Calculated properties

| Formula | Symmetry | System | Theory | Atomic volume [Å³ per atom] | observed |
|---|---|---|---|---|---|
| K2HgSiTe4 | P4/nbm | P-42m order with 100% unlike pairs | DFT-HSE06 | 34.2 | - |
| L12 Fe₃Ge | - | - | TM | 11.7 | Fe3Ge (P63/mmc): volume = 12.21 Å³/atom (diffraction) |
| CuMn2O4 | Fd-3m | spins parallel | DFT (LDA) | 9.3 | CuMn2O4 (Fd-3m): volume = 10.25 Å³/atom (diffraction) |
| RuIrCu₂Al₂ | Fmm2, #42 | - | DFT (LDA) | 13.0 | - |